Calculated properties

orthorhombic ordered HgS₀.₅Se₀.₅ [Pmc2₁] by PBEsol → V/N 27 Å3/atom
zinc-blende ZnSe (110), thickness t = 12.0 Å by LDA → conduction band minimum below the vacuum level 4.3 eV; vs expt.: electron affinity 4.12 eV ((110) face, photoemission ionisation energy minus band gap)
ordered Ba₀.₅Sr₀.₅Mg, (010) slab, ≈8-Å-thick layer with the outermost Ba substituted by Rb, indices in the ordered crystal's lattice basis by PBE → average DOS within approximately ±0.2 eV of the Fermi level 0.904 states/eV per atom
trigonal TaVN₂ [P3], neutral tantalum on the vanadium site (site 1 of 3), relative to the pure elements, supercell of 36 atoms by MACE-MPA-0 (machine-learned potential) → formation enthalpy -0.6 eV
Mo2CoS4 [C2/m] by r²SCAN → average DOS within approximately ±0.2 eV of the Fermi level 0.380 states/eV per atom
rock-salt YBi [Fm-3m], (110) surface, 11.0 Å film by vdW-DF-cx → average DOS within approximately ±0.2 eV of the Fermi level 0.332 states/eV per atom
orthorhombic titanium(II) selenide [Pnma], tin-for-titanium substitution, 12.5% Sn-doped by r²SCAN → average DOS within approximately ±0.4 eV of the Fermi level 0.570 states/eV per atom
orthorhombic In₂Ga₂P₃As [Cmm2], neutral indium vacancy, supercell size: 32 atoms by r²SCAN (remark: doubtful: the moment doesn't fit the electron count, so bands are partly filled on this k-mesh) → total magnetization of the cell 0.679 μ_B, maximum atom-resolved spin moment 0.177 μ_B
In2Ga2SbP3 [Cmm2] by MACE-MPA-0 (machine-learned potential) → arithmetic mean of the Voigt and Reuss shear moduli 28.73 GPa, Young's modulus E in the Hill approximation 74.73 GPa, highest phonon frequency at q = 0 for the cell used in the calculation 320.7 cm⁻¹, In₄SbP₃–Ga₄SbP₃ mixing energy (P-43m endmembers as reference) 13.48 meV/atom, isotropic Poisson ratio (VRH) 0.301, calculated Vickers hardness (empirical relation) 4.338 GPa
InGaSc2O6 [Cm] by PBEsol → heat of formation -2.7 eV atom⁻¹
cubic Zn₄SnSiO₈ [F-43m] by r²SCAN → mean electronic dielectric constant ε∞ 4.087, orientationally averaged refractive index in the long-wavelength limit 2.022, birefringence (ne − no) 0.000
monoclinic Ge₄Bi₃SbTe₁₀ [Pm] by HSE06@PBE (remark: doubtful: the k-points may have missed a band edge, or a crossing of bands) → calculated Eg 0.8 eV
monoclinic ordered Si₀.₁₂₅Ge₀.₈₇₅ [Cm] by PBEsol → average DOS within approximately ±0.4 eV of the Fermi level 0.068 states/eV per atom, mixing enthalpy (reference states: Si and Ge, both in space group P63/mmc) 5.464 meV/atom
trigonal PtCuAl₃ [P-3m1] by PBE → average DOS within approximately ±0.4 eV of the Fermi level 0.192 states/eV per atom
pyrite-type palladium diselenide, neutral palladium on the selenium site, 24-atom cell, Pd-rich growth conditions by MACE-MPA-0 (machine-learned potential) → formation enthalpy 0.3 eV
monoclinic GaAlO3 [C2/m] by PBE+D3(BJ) → calculated widest DOS gap near the Fermi level EF 3.402 eV, calculated gap between the highest occupied and lowest unoccupied levels 3.402 eV; vs expt.: GaAlO3 (alloy, R-3c): band gap 6.45 eV (film, XPS energy-loss onset)